Simulation summary

Crystal & Symmetry & System & Method & Remark & ΔHf [eV per atom] & expt. \\
\hline
IrGe & P6_3/mmc, hexagonal & - & DFT-PBEsol & - & -0.27 & IrGe (Pnma): formation enthalpy -66.21 kJ/mol (direct synthesis calorimetry) \\
ordered K0.5Na0.5CdBi & P-3m1, trigonal & - & DFT-PBEsol & - & -0.27 & - \\
ordered CuSi0.5Ge0.5AsTe & R3m, rhombohedral & SL with (m, n) = (1, 1) & DFT-r2SCAN & - & -0.04 & - \\
Y2Fe2In & Cmmm, orthorhombic & - & DFT-PBEsol & - & -0.24 & - \\
MoPt2 & Immm & - & WC & doubtful: it includes the strain energy of another functional's geometry & -0.40 & - \\
TiVN2 & R-3m, rhombohedral & SL with (m, n) = (4, 4) & DFT-r2SCAN & - & -1.57 & - \\
Cr6CoRh & P-4m2, tetragonal & SL with (m, n) = (2, 2) & MACE-MPA-0 (machine-learned potential) & - & 0.07 & - \\
Ga3P2As & I-4m2, tetragonal & - & DFT-PBEsol & - & -0.37 & - \\
Ni2ZrTi & Pm & 1 + 1 superlattice & RPA@r2SCAN & doubtful: it includes the strain energy of another functional's geometry & -0.36 & - \\
CaPbP2 & I-42d, tetragonal & - & DFT-PBEsol & doubtful: it relaxed to a cell whose proportions differ from the given one's by over 8% & -0.23 & - \\
Ba2CuZn4Ge3 & P-4m2, tetragonal & - & DFT-HSE06 & - & -0.35 & - \\
MoPt2-type WPt2 & - & - & RPA@r2SCAN & - & -0.36 & - \\
Co2PtPdSi2 & P-4m2, tetragonal & - & BEEF-vdW & doubtful: it includes the strain energy of another functional's geometry & -0.38 & - \\
ordered Ba0.5Sr0.5At2 & P-3m1, trigonal & SL with (m, n) = (1, 1) & r2SCAN+D3(BJ) & - & -1.99 & - \\
Ca2Mg2TaNbN6 & P1 & 2 + 2 superlattice & DFT-PBEsol & - & -1.21 & - \\
Mo3Mg & Pm-3n, cubic & - & DFT-r2SCAN & - & 0.28 & - \\
ordered SrAl0.5In0.5Bi2 & Pmma, orthorhombic & SL with (m, n) = (2, 2) & r2SCAN+D4 & - & -0.40 & - \\
HfFeZn2Ag2 & Imm2, orthorhombic & SL with (m, n) = (1, 1) & DFT-r2SCAN & - & 0.11 & - \\
Fe4Al3Si & P4/mmm, tetragonal & - & DFT (LDA) & doubtful: it includes the strain energy of another functional's geometry & -0.51 & - \\
TiTa & Pmmn, orthorhombic & - & r2SCAN+SOC & doubtful: it includes the strain energy of another functional's geometry & 0.07 & - \\
zirconium monotelluride & P-6m2, hexagonal & - & DFT-r2SCAN & - & -1.04 & - \\
chalcopyrite zinc germanium diarsenide & - & - & DFT-HSE06 & - & -0.25 & formation enthalpy -73.2 kJ/mol \\
PNBrCl & Cm & 1 + 1 superlattice & r2SCAN+D3(BJ) & - & -0.69 & - \\
ordered ZrCuSn0.5Si0.5P & P-4m2, tetragonal & - & DFT-r2SCAN & - & -0.66 & - \\